{"formula": "tetragonal HfZr₂Cu", "sg": "No. 123", "xc": "r²SCAN", "lowest optical-branch frequency at the BZ center (negative for an imaginary mode) [1/cm]": 96.49}
{"formula": "beta-Ge3N4", "sg": "P63/m", "case": "at 5 GPa", "xc": "r²SCAN+D3(BJ)-ATM", "lowest optical-branch frequency at the BZ center (negative for an imaginary mode) [1/cm]": 112.9, "mean electronic dielectric constant ε∞": 4.673, "static refractive index n(0) averaged over directions": 2.162, "refractive index difference ne − no": 0.034, "experimental value": "Ge3N4 (Fd-3m) at ambient pressure: refractive index 2.4 (Brillouin scattering combined with laser ultrasonics)"}
{"formula": "rhombohedral V₂InN", "sg": "No. 166", "xc": "r²SCAN", "lowest optical-branch frequency at the BZ center (negative for an imaginary mode) [1/cm]": 101.2, "phonon-limited basal-plane resistivity at 300 K [uOhm cm]": 47.52, "c-axis electron-phonon resistivity at 300 K [uOhm cm]": 44.97, "λe-ph": 0.944, "electron MFP at 300 K [nm]": 1.975}
{"formula": "monoclinic ordered Cd₂Sn₀.₅Ge₀.₅O₄", "sg": "No. 12", "xc": "HSE12", "lowest optical-branch frequency at the BZ center (negative for an imaginary mode) [1/cm]": 66.71}